Calculated properties

When AlSb [R-3m] is calculated with DFT (PBEsol) (remark: doubtful: the k-mesh, or the interpolation on it, may be too coarse), the volume is 22.3 Å³/atom. As measured, AlSb (F-43m) has a volume of 28.86 Å³/atom (diffraction).
We ran GW (G₀W₀@PBE) on HfO8Zr3 [P-4m2, No. 115] and found that its theoretical smallest direct gap is 5.671 eV.
We ran DFT (PBE) on ZrCoSi4 [Amm2] (remark: doubtful: it includes the strain energy of another functional's geometry) and found that its energy of formation is -0.31 eV/atom.
We ran DFT (PBEsol) on HfO6Sr2Ti [P4/mmm, No. 123] (biaxially strained by +3% in the (001) plane, cell otherwise fixed) and found that its energy relative to the unstrained cell is 28.51 meV/atom and its mean in-plane stress, positive in tension is 11.23 GPa.
We ran r2SCAN meta-GGA on trigonal Te (remark: doubtful: it relaxed to a cell whose proportions differ from the given one's by over 8%) and found that its lowest optical phonon at the zone centre (negative if imaginary) is 82.40 cm⁻¹.
We ran WC on In2Al2N3P [Pm] (on the lattice of Ga2Al2N3P) and found that its theoretical band gap is 0.00 eV.
When filled skutterudite Fe4NaSb12 is calculated with DFT (PBE), the largest spin moment on one atom is 0.830 μB. When it is measured, the ordered moment is 0.6 μB (filled skutterudite, powder, for Fe, 2 K, neutron diffraction).
When Mg2LaNi9 [R-3m] is calculated with DFT (PBEsol), the density of states within about 0.4 eV of the Fermi level is 1.021 states/eV per atom and the largest spin moment on one atom is 0.257 μB.
We ran DFT (PBE) on AlCTaTi [P-3m1, No. 164] (P-3m1 site ordering, fraction of unlike pairs = 17%) and found that its density of states within about 0.4 eV of the Fermi level is 0.353 states/eV per atom and its energy relative to the P-3m1 order with 0% unlike pairs is -13.87 meV/atom.
When BaO6SrTiZr [F-43m, No. 216] is calculated with r2SCAN meta-GGA, the volume is 13.4 Å³/atom.
When HfO6PbSrTi [Pmm2, No. 25] (-3.6% [100] uniaxial strain) is calculated with B3LYP, the theoretical band gap is 3.94 eV.
We ran DFT (PBEsol) on Pb4SSe3 [Imma] and found that its energy relative to the P4/mmm order is -0.797 meV/atom.
We ran DFT (PBEsol) on FeLiP [P4/nmm, No. 129] (+3% strain along [001], no Poisson relaxation) and found that its lowest optical phonon at the zone centre (negative if imaginary) is 246.5 cm⁻¹.
When InNbO6V [P42nm, No. 102] is calculated with PBE+U, the lattice constant a is 4.765 Å and the lattice constant c is 9.464 Å.
We ran rSCAN on Cd2MnTe4Zn [Cm, No. 8] (+3% [100] uniaxial strain) and found that its largest spin moment on one atom is 4.274 μB.
We ran PET-OMat-S+D3(BJ) (machine-learned potential) on a 2D sheet of HfS2Se2Zr (in-plane strain: +2%, biaxial) and found that its energy relative to the unstrained cell is 8.100 meV/atom and its mean in-plane stress, positive in tension is 1.603 N/m.